Simulation summary

We ran rev-vdW-DF2 on 3R beta-CuCNS and found that its calculated band gap Eg is 2.10 eV. Experiment gives CuCNS (R3m) a band gap of 3.6 eV (beta, hexagonal (rhombohedral), powder, UV-visible absorption). We ran r2SCAN meta-GGA on In5P3AsSb (space group Cm, no. 8) ((001) plane strained biaxially by +1.5%) and found that its calculated band gap Eg is 0.27 eV. When HfSiO4 (space group I41/amd) (+1% uniaxial strain along [001]) is calculated with B3PW91, the calculated band gap Eg is 7.44 eV. In the lab, unstrained HfSiO4 (amorphous) shows a band gap of 6.0 eV. When Rb3WO3F3 (space group R3) (+4.5% shear strain between [1-100] and [11-20]) is calculated with DFT-LDA, the calculated band gap Eg is 4.47 eV. We ran LC-ωPBE on Sn5SSe4 (space group I4/mmm, no. 139) and found that its calculated band gap Eg is 3.50 eV. We ran MS2 on PdIn2 (space group Fm-3m, no. 225) and found that its calculated band gap Eg is 0.00 eV. When Au2Pd2SnSb (space group R3m, no. 160) is calculated with r2SCAN meta-GGA, the calculated band gap Eg is 0.00 eV. When powellite (calcium molybdate) (uniaxial [110] strain of -1.5%) is calculated with HSE06 hybrid DFT, the calculated band gap Eg is 5.03 eV. In the lab, unstrained CaMoO4 (I41/a) shows a band gap of 4.76 eV (single crystal, optical absorption edge). When cubic tungsten trioxide (+4.5% [001]/[110] shear strain) is calculated with HISS+SOC, the calculated band gap Eg is 2.12 eV. In experiments on unstrained WO3 (phase not stated), the band gap is 2.8 eV (orthorhombic). When vaterite calcium carbonate (Ama2 model) is calculated with DFT-LDA, the calculated band gap Eg is 4.12 eV. When Co4HfNbSi4 (space group Cmmm, no. 65) (uniaxial [100] strain of +2.4%) is calculated with GGA-PBEsol, the calculated band gap Eg is 0.00 eV. When MgCN2 (space group Pnma) (at 6 GPa) is calculated with GGA-PBEsol, the calculated band gap Eg is 4.30 eV. We ran rSCAN on Al2ScSn (space group P4/mmm, no. 123) (lattice fixed to that of Mg2ScSn) and found that its calculated band gap Eg is 0.00 eV. We ran DD-RSH-CAM on BaAlGaB2O7 (space group R3, no. 146) (+2.4% uniaxial deformation along [11-20], cell otherwise fixed) and found that its calculated band gap Eg is 8.81 eV. We ran HSE12 on Ga4AlN4As (space group I-4m2) (at 20 GPa) and found that its calculated band gap Eg is 0.00 eV. When Cd3Hg2SSe4 (space group R3m, no. 160) is calculated with HSE06 hybrid DFT, the calculated band gap Eg is 0.56 eV. We ran MS1 on KNaSnF6 (space group P312) and found that its calculated band gap Eg is 6.16 eV. We ran DD-r²SCANH+SOC on SrCa5Sb3At3 (space group Cm, no. 8) (at p = 6 GPa) and found that its calculated band gap Eg is 1.45 eV. When Al5PAsSb3 (space group Imm2, no. 44) is calculated with HSE06 hybrid DFT, the calculated band gap Eg is 1.58 eV. We ran HSE12 on V5Ag (space group P2/m, no. 10) and found that its calculated band gap Eg is 0.00 eV. We ran LC-ωPBE on GaAl4BN6 (space group Cm) and found that its calculated band gap Eg is 10.56 eV. We ran HSE06 hybrid DFT on PbCu2O3 (space group Cmmm, no. 65) (lattice fixed to that of BaCu2O3) and found that its calculated band gap Eg is 0.00 eV. When BaSr3Cl8 (space group Pm-3m) is calculated with GGA-PBEsol, the calculated band gap Eg is 5.18 eV. We ran HSE06 hybrid DFT on La2TeH4 (space group R-3m, no. 166) and found that its calculated band gap Eg is 2.57 eV. When NbMoSi4 (space group C2/m, no. 12) (at p = 1.5 GPa) is calculated with r2SCAN meta-GGA, the calculated band gap Eg is 0.00 eV. When Na2Pb2S3 (space group C2/m, no. 12) (+1.5% uniaxial deformation along [001], cell otherwise fixed) is calculated with HSE12, the calculated band gap Eg is 2.16 eV. When ScLiS2 (space group R-3m, no. 166) is calculated with HSE06 hybrid DFT, the calculated band gap Eg is 2.85 eV. We ran HSEsol on CuHg2GaTe3S (space group Cm, no. 8) and found that its calculated band gap Eg is 0.64 eV. We ran GGA-PBEsol on In2AlAs2Sb (space group Imm2, no. 44) and found that its calculated band gap Eg is 0.00 eV. When pyrite FeS2 (space group Pa-3) is calculated with GGA-PBEsol, the calculated band gap Eg is 0.24 eV. We ran HSEsol on Hf3Rh6Zn2Ga (space group Immm, no. 71) and found that its calculated band gap Eg is 0.00 eV. We ran revTPSS on MoVTe4 (space group P-6m2, no. 187) and found that its calculated band gap Eg is 0.00 eV.